First-principles data

trigonal ordered Cd$_{0.5}$Zn$_{0.5}$Te (P3m1, #156), (11$\bar{2}$0) face, film thickness 4.5 Å by PBE → surface energy 0.14 J/m2
hexagonal niobium monocarbide (P6$_{3}$/mmc, #194), (10$\bar{1}$0) face, film thickness 10.8 Å by PBE → surface energy 2.50 J/m2; vs observed: NbC (Fm-3m): mean surface energy 2.35 J/m²
orthorhombic copper tantalum sulfide CuTaS$_{3}$ (Pnma, #62), (0 0 1) face, film thickness 5.8 Å by HSE06 → calculated smallest direct gap 1.294 eV; vs observed: bulk CuTaS3 (Pnma): band gap 1.24 eV (photoluminescence)
hexagonal tantalum tungsten nitride TaW$_{2}$N$_{3}$ (P$\bar{6}$m2, #187) by LAK → density of states within about 0.4 eV of the Fermi level 0.451 states/eV per atom
tetragonal intermetallic Zr$_{2}$PtZn (P4mm, #99), aluminum-for-zinc substitution, doped with 25% aluminum by rVV10 → density of states within about 0.4 eV of the Fermi level 0.616 states/eV per atom
HfC (P63/mmc) by PET-MAD-S 1.6 (machine-learned potential) → volume 14.9 Å³/atom
trigonal cobalt nickel telluride CoNiTe$_{4}$ (P$\bar{3}$m1, #164) by LDA → density of states within about 0.2 eV of the Fermi level 0.492 states/eV per atom
rhombohedral copper indium oxide (R3m, #160), (11$\bar{2}$0) face, film thickness 3.5 Å by PBEsol → ionization energy 5.27 eV
orthorhombic tungsten tin telluride WSnTe$_{4}$ (Imma, #74), (1 1 0) face, film thickness 11.1 Å by PBEsol (remark: doubtful: the cells may differ in a second way, such as a distortion that only some of them made, so their differences needn't come from the stated change) → density of states within about 0.2 eV of the Fermi level 0.340 states/eV per atom
InGaS2 (P63mc), sheet, 3 layers by PET-MAD-S 1.6+D3(BJ) (machine-learned potential) → cleavage energy 0.32 J/m2
hexagonal manganese telluride (P6$_{3}$/mmc, #194), (11$\bar{2}$0) face, film thickness 6.3 Å by PBE (remark: not the ground state) → work function 4.49 eV; vs observed: MnTe (P63/mmc): work function 5.14 eV (film, UPS)
tetragonal strontium titanium vanadium oxide Sr$_{2}$TiVO$_{6}$ (P4/mmm, #123) by WC → energy of formation -3.22 eV/atom